Computed values

orthorhombic CaLiP [Pnma, no. 62] by DFT-HSE06 → atomic volume 19.0 Å³/atom
beta-B4BaO7 by DFT-r2SCAN → atomic volume 8.9 Å³/atom
Hg5Re2O10 [P21/c] by r²SCAN+rVV10 → atomic volume 17.1 Å³/atom
U2Co2In [P4/mbm] by DFT (LDA) → atomic volume 16.9 Å³/atom
antiperovskite Ca3GeN by DFT-r2SCAN → atomic volume 22.1 Å³/atom; vs experiment: volume 21.53 Å³/atom (diffraction)
Ruddlesden–Popper LaNaO4Ti by DFT-r2SCAN → atomic volume 13.2 Å³/atom
1:2 ordered perovskite Ba3MgNb2O9 by DFT-r2SCAN → atomic volume 13.7 Å³/atom; vs experiment: volume 13.65 Å³/atom (diffraction)
stannite Ag2CdGeSe4 by r²SCAN+rVV10 → atomic volume 26.0 Å³/atom
tetragonal BaPSn [P4/nmm, no. 129] by DFT-r2SCAN → atomic volume 32.7 Å³/atom
monoclinic BiScTe3 [P2/m, no. 10] by r²SCAN+rVV10 → atomic volume 32.7 Å³/atom
monoclinic LiMnO7P2 [P2_1, no. 4] by r²SCAN+U → atomic volume 11.8 Å³/atom; vs experiment: volume 11.58 Å³/atom (diffraction)
Ag2Al2Te3Se [C2] by HSEsol → atomic volume 28.3 Å³/atom
orthorhombic Ba2CuGeSi2 [Fmmm, no. 69] by DFT-r2SCAN → atomic volume 25.7 Å³/atom
epsilon-Ag3Sn [Pmmn, no. 59] by DFT-r2SCAN → atomic volume 18.8 Å³/atom; vs experiment: volume 18.49 Å³/atom (diffraction)
monoclinic ClO8Pb2Se2V [P2_1, no. 4] by r²SCAN+rVV10 → atomic volume 15.4 Å³/atom; vs experiment: volume 15.75 Å³/atom (293 K, diffraction)
Ba8Y4CuW3O24 [I4/mmm] by r²SCAN+U → atomic volume 15.0 Å³/atom
Na2AuAs [Cmcm] by DFT-r2SCAN → atomic volume 22.4 Å³/atom
CdGaPS [Pca21] by DFT-r2SCAN → atomic volume 22.5 Å³/atom
ilmenite-type CuO3V [R-3, no. 148] by DFT-r2SCAN → atomic volume 9.9 Å³/atom
TiMnFe4 [P3m1] by DFT-r2SCAN → atomic volume 12.7 Å³/atom
LiNO3 [R-3c] by r²SCANh → atomic volume 9.4 Å³/atom
ScMgSbTe [P63mc] by r²SCAN+rVV10 → atomic volume 26.0 Å³/atom
HgCdPCl [Pna21] by r²SCAN+rVV10 → atomic volume 28.9 Å³/atom
trirutile FeO6Ta2 by DFT-r2SCAN → atomic volume 11.5 Å³/atom; vs experiment: volume 11.58 Å³/atom (diffraction)